formula; symmetry; system; method; remark; result; expt.
Cu2ZnSnSe2Te2; C2, No. 5; -; r2SCAN; -; "shortest distance from Se to its first shell of neighbours 2.419 Å; longest distance from Se to its first shell of neighbours 2.611 Å"; -
Cs2InBiI6; Fm-3m, No. 225; -3% biaxial strain in the (111) plane; TPSSh; -; calculated band gap 1.07 eV; -
La3MnAlS7; P63, No. 173; no spin; HSE12; -; calculated band gap 0.59 eV; -
W3MoO12; Pmmm, No. 47; +1.6% biaxial strain in the (010) plane, other dimensions held; PBEsol; doubtful: the gap is so narrow that the bands may be inverted; hole mass (harmonic mean over directions) 1.748 m_e; -
MnIn2SnO6; R3; -1.5% biaxial strain in the (10-10) plane; HSE06; -; largest spin moment on one atom 4.576 μB; -
L10-ordered PdFe; -; -; LDA+SOC; not the ground state; "density of states within about 0.4 eV of the Fermi level 1.375 states/eV per atom; largest spin moment on one atom 2.698 μB; largest orbital moment on one atom, in size 0.113 μB"; ordered moment 3.01 μB (for Fe, extrapolated from room temperature to 0 K, by neutron diffraction)
Sc5RhNi4; P4/mmm, No. 123; -; SevenNet-l3i5 (machine-learned potential); -; volume 16.1 Å³ per atom; -
MoIr3; I4/mmm, No. 139; -; RPA@PBEsol; doubtful: it includes the strain energy of another functional's geometry; formation energy -0.25 eV per atom; -
Al6Se5S; P3m1, No. 156; -1.5% biaxial strain in the (0001) plane; PBEsol+D3; -; hole mass (harmonic mean over directions) 0.643 m_e; -
hexagonal close-packed Al; -; -; WC; -; "density of states within about 0.2 eV of the Fermi level 0.427 states/eV per atom; mean Fermi velocity 14.68 10⁵ m/s"; -
CoPd2; C2/m, No. 12; no spin; HSE12s; -; density of states within about 0.2 eV of the Fermi level 0.454 states/eV per atom; -
NiCu2Sn4; R-3m, No. 166; -4.5% biaxial strain in the (0001) plane; MACE-MPA-0 (machine-learned potential); -; "energy relative to the unstrained cell 26.65 meV/atom; mean in-plane stress, positive in tension -4.208 GPa"; -
Ag2HgSnS3Se; Pm; -; r2SCAN; doubtful; refractive index at 589 nm 2.565; -
BaEu4Y4; I4/mmm, No. 139; -; HSE06; -; volume 41.8 Å³ per atom; -
IrCu4; Immm, No. 71; -; SevenNet-l3i5 (machine-learned potential); -; lowest optical phonon at the zone centre (negative if imaginary) 50.41 cm⁻¹; -
W2Pt4CuNi; P4/nmm, No. 129; -; BEEF-vdW; -; calculated band gap 0.00 eV; -